DFT results

Crystal, Symmetry, Case, Theory, Result, experiment
SrCu₂Se₂ (strontium copper selenide), Pnma, -, r²SCAN, magnetization M 0.00 μ_B/atom, -
Ac-Cu-In compound Ac₂Cu₂In, P4/mbm, -, r²SCAN, magnetization M 0.00 μ_B/atom, -
Mo3S6Br2, Amm2, -, r²SCAN, r2SCAN electronic dielectric constant 8.04, -
Sc₅TaN₆ (scandium tantalum nitride), C2/m, -, r²SCAN, enthalpy of formation -2.08 eV atom⁻¹, -
ThRuP (thorium ruthenium phosphide), I4₁md, -, r²SCAN, crystal density 10.17 g/cm³; E_hull (compound itself excluded from the hull) 29 meV per atom; cohesive energy 6.35 eV atom⁻¹; total density of states (TDOS) at EF 0.64 per eV per atom, -
Mg-Pd compound MgPd₂, Pnma, -, r²SCAN, volume 15.3 Å3/atom, -
CaPt₃B (calcium platinum boride), Pm3̄m, (100) face, r2SCAN+rVV10, specific surface energy 1.14 J m⁻², -
"HfO2: the (−111) surface of monoclinic HfO2 with 1 Cl, 1 O and 3 H added, structure e997e5", -, -, our DFT code (PBEsol), energy difference ΔE with respect to the starting configuration 0.02 eV, -
CaNiGe, Pnma, -, r²SCAN, calculated band gap Eg 0.00 eV, -
Hg5P2Cl4, P21, -, r2SCAN+rVV10, volume 27.8 Å3/atom, -
ZnSe (zinc selenide), P3̄m1, (0001) face, r2SCAN+rVV10, specific surface energy 0.14 J m⁻², "ZnSe (F-43m): surface energy 0.6 J/m² ((110) face, fracture energy, fracture experiments)"
Na2HfS3, C2/m, -, r²SCAN, crystal density 4.28 g/cm³; E_hull (compound itself excluded from the hull) -182 meV per atom; cohesive energy 4.62 eV atom⁻¹, -
SbO(AsO₄), C2/c, -, r²SCAN, volume 13.4 Å3/atom, SbO(AsO4) (P212121): volume 14.04 Å³/atom (diffraction)
LuFe4Ge2, Pnnm, -, r²SCAN, crystal density 8.82 g/cm³; E_hull (compound itself excluded from the hull) 28 meV per atom; cohesive energy 4.67 eV atom⁻¹; total density of states (TDOS) at EF 0.45 per eV per atom, -
K3AsSe4, R3c, interstitial H, "the study of a defect (r2SCAN+rVV10, against HSE06's band edges)", defect formation energy at mid-gap under the most favorable growth conditions 1.38 eV, -
ZnTe grown at 1000 °C and anion share 0.95 with Li and Al doping concentrations of 10^20.4 and 10^20.2 cm⁻³, -, -, HSE (33% exact exchange) defect and phase energies in mass action, base-10 logarithm of the equilibrium solubility in cm⁻³ 20.61; chemical potential excess over saturation -0.0618 eV, -
Hf-V-Ga compound HfV₂Ga₄, I4/mmm, (110) face, r²SCAN, specific surface energy 1.93 J m⁻², -
Si in Ge(001) under +1.5% strain exposed to I at Δμ_I = −0.34 eV, -, -, VASP (PBE), surface free energy 0.634 J m⁻²; surface stress (mean) -0.547 N/m; separation from the nearest phase boundary 0.13 eV; E_seg -0.0989 eV, -
LuU₂Zr₂C₅ (lutetium uranium zirconium carbide), R3̄m, -, r²SCAN, magnetization M 0.00 μ_B/atom, -
GaGe₁₄VO₃₂, Cm, -, HSE06, calculated band gap Eg 1.89 eV, -
H/Si(111) at +2% strain, -, -, HSE06, χ 3.94 eV, -
LaZrAs (lanthanum zirconium arsenide), I4/mmm, -, r²SCAN, enthalpy of formation -1.13 eV atom⁻¹, -
Dy-Mg-Pd compound DyMgPd, P6̄2m, -, r²SCAN, crystal density 7.59 g/cm³; E_hull (compound itself excluded from the hull) -14 meV per atom; total density of states (TDOS) at EF 0.80 per eV per atom, -
Cu₂TiF₆ (copper titanium fluoride), P3̄1m, -, r2SCAN+rVV10, hole effective mass in the heaviest direction 15.33 m₀; separation ΔE between the top valence band and the next lower band at the hole band edge 0.02 eV; minimum CB to CB+1 separation ΔE_min around the CBM 0.00 eV; minimum splitting between the top two valence bands near the VBM 0.00 eV, -